{"compound": "rhombohedral Zr4WC5", "space_group": "R-3m, No. 166", "method": "DFT-r2SCAN", "atomic volume [A^3/atom]": 12}
{"compound": "V3SnS8", "system": "2D form", "method": "DFT-PBEsol", "E_vac − EF [eV]": 5.7}
{"compound": "PtSe2", "system": "sheet, +2.4% uniaxial strain in its plane, at right angles to a shortest lattice vector, other dimensions held", "method": "DFT-PBE", "valence band maximum below the vacuum level [eV]": 5.7}
{"compound": "wurtzite cadmium(II) sulfide", "space_group": "P63mc, No. 186", "system": "input structure: wurtzite (B4)", "experimental value": "band gap = 2.42 eV (wurtzite, at Γ)", "method": "DFT-r2SCAN", "theoretical Eg (direct) [eV]": 1.619}
{"compound": "monoclinic Co4GeSi3", "space_group": "P21, No. 4", "system": "uniaxial strain ε = +3.6% along [010]", "method": "DFT (LDA)", "near-Fermi-level density of states (DOS, window half-width ≈ 0.4 eV) [states/eV per atom]": 0.551}
{"compound": "monoclinic Ge2CdZnO4", "space_group": "Cm, No. 8", "method": "MACE-MPA-0 (machine-learned potential)", "atomic volume [A^3/atom]": 16}
{"compound": "AuNiPdSn", "space_group": "P3m1", "system": "+2.4% biaxial strain in the (11-20) plane, other dimensions held", "method": "DFT-PBE", "near-Fermi-level density of states (DOS, window half-width ≈ 0.2 eV) [states/eV per atom]": 0.543, "average vF [10⁵ m/s]": 4.546, "energy relative to the unstrained structure [meV/atom]": 14.79, "half-trace of the in-plane stress tensor (compression negative) [GPa]": 4.640}
{"compound": "orthorhombic Fe7Pt8Ni", "space_group": "Cmmm, No. 65", "system": "(001) plane strained biaxially by -2%", "method": "MACE-MPA-0 (machine-learned potential)", "atomic volume [A^3/atom]": 14}
{"compound": "Sr2HfNbO6", "space_group": "P4/mmm", "method": "DFT-PBE", "E_f [eV atom⁻¹]": -3.1}
{"compound": "tetragonal ferrous bromide", "space_group": "P42/mnm, No. 136", "experimental value": "FeBr2 (P-3m1): saturation moment per atom = 1.416 μB (in a saturating field, 4.2 K, magnetization above the metamagnetic transition at 3.15 T)", "method": "DFT (LDA)", "remark": "not the ground state", "magnetization M [μ_B/atom]": 1.3}
{"compound": "W2SnMoSe4Te4", "space_group": "Cm", "system": "-1% biaxial strain in the (100) plane", "method": "rev-vdW-DF2", "unit-cell edge length a [Å]": 28.54, "b [Å]": 3.446, "cell parameter along the c axis [Å]": 6.018, "mass per unit volume [g/cc]": 7.995, "mean NN distance [Å]": 2.649, "shortest bond length from Mo to its first coordination sphere [Å]": 2.574}
{"compound": "hexagonal ZrRuBi", "space_group": "P-62m, No. 189", "method": "SCAN", "theoretical Eg [eV]": 0.0}
{"compound": "tetragonal ScInAl2N4", "space_group": "I-4, No. 82", "system": "(001) plane strained biaxially by +1%", "method": "DFT-PBE", "atomic volume [A^3/atom]": 13}
{"compound": "orthorhombic TiGe2O6", "space_group": "C222, No. 21", "method": "DFT (LDA)", "E_f [eV atom⁻¹]": -2.3}
{"compound": "rhombohedral Al3InO6", "space_group": "R3, No. 146", "method": "HSE06@PBE", "theoretical Eg [eV]": 5.2}
{"compound": "cubic germanium(II) fluoride", "space_group": "Fm-3m, No. 225", "method": "HSE06@PBE", "theoretical Eg (direct) [eV]": 5.519}
{"compound": "NbMoS4", "system": "2D form", "method": "PW91", "E_vac − EF [eV]": 6.1}
{"compound": "trigonal MgZnO2", "space_group": "P3m1, No. 156", "system": "ordering with P3m1 symmetry, 38% of pairs unlike", "method": "PET-OMAD-S (machine-learned potential)", "atomic volume [A^3/atom]": 12}
{"compound": "wurtzite zinc(II) oxide", "space_group": "P63mc, No. 186", "system": "uniaxial strain ε = +2% along [1-100]", "experimental value": "unstrained ZnO (wurtzite, P63mc): band gap = 3.38 eV", "method": "GW (G₀W₀@PBE)", "theoretical Eg [eV]": 2.0}
{"compound": "orthorhombic HfTi3Si8", "space_group": "Amm2, No. 38", "method": "DFT-r2SCAN", "near-Fermi-level density of states (DOS, window half-width ≈ 0.4 eV) [states/eV per atom]": 0.259}
{"compound": "tetragonal RuCoSi4", "space_group": "P4/mmm, No. 123", "system": "under 4 GPa pressure", "method": "DFT-PBE", "atomic volume [A^3/atom]": 14}
{"compound": "Ga3TeS2", "system": "2D form, uniaxial strain εyy = +0.75%, y in-plane and ⊥ shortest lattice vector", "method": "HSE06@PBE", "theoretical Eg [eV]": 2.3}
{"compound": "NaCl-type calcium monoselenide", "method": "GLLB-SC", "hole effective mass (harmonic mean over directions) [m_e]": 0.491}
{"compound": "Sn2GeSi", "space_group": "P-4m2", "method": "LAK", "atomic volume [A^3/atom]": 29}
{"compound": "Ga2Al2GeO8", "space_group": "C2/m", "system": "+0.5% uniaxial strain along [010]", "method": "DFT-PBEsol", "theoretical Eg [eV]": 2.9}
{"compound": "cubic CdHF", "space_group": "F-43m, No. 216", "method": "DFT-PBEsol", "mass per unit volume [g/cc]": 5.924, "mean NN distance [Å]": 2.293, "unit-cell edge length a [Å]": 5.295, "mean bond length between the Cd site and its 8 nearest neighbours [Å]": 2.293}
{"compound": "Li3Pb", "space_group": "Fm-3m", "method": "DFT-r2SCAN", "near-Fermi-level density of states (DOS, window half-width ≈ 0.2 eV) [states/eV per atom]": 0.311, "average vF [10⁵ m/s]": 8.625, "shear modulus (VRH average) [GPa]": 18.08, "VRH Young's modulus [GPa]": 44.30, "elastic constant C11 [GPa]": 36.22, "elastic constant C12 [GPa]": 22.17}
{"compound": "tetragonal SrPd2Si2", "space_group": "I4/mmm, No. 139", "method": "rev-vdW-DF2", "atomic volume [A^3/atom]": 19}
{"compound": "alpha-PbO2-type titania", "system": "uniaxial strain ε = +1.6% along [001]", "experimental value": "unstrained TiO2 (anatase, I41/amd): smallest direct gap = 3.5 eV", "method": "GFN1-xTB (tight binding)", "theoretical Eg (direct) [eV]": 1.989}
{"compound": "rhombohedral Sb2SSeTe", "space_group": "R3m, No. 160", "system": "(0001) plane strained biaxially by +0.75%", "method": "revPBE+D3(BJ)", "electron effective mass m* [m_e]": 0.25}
{"compound": "VW2CN2", "space_group": "P3m1", "system": "on the lattice of NbW2CN2", "method": "DFT-PBE", "near-Fermi-level density of states (DOS, window half-width ≈ 0.2 eV) [states/eV per atom]": 0.384}
{"compound": "trigonal Ti5VC4", "space_group": "P-3m1, No. 164", "method": "LAK", "near-Fermi-level density of states (DOS, window half-width ≈ 0.2 eV) [states/eV per atom]": 0.395}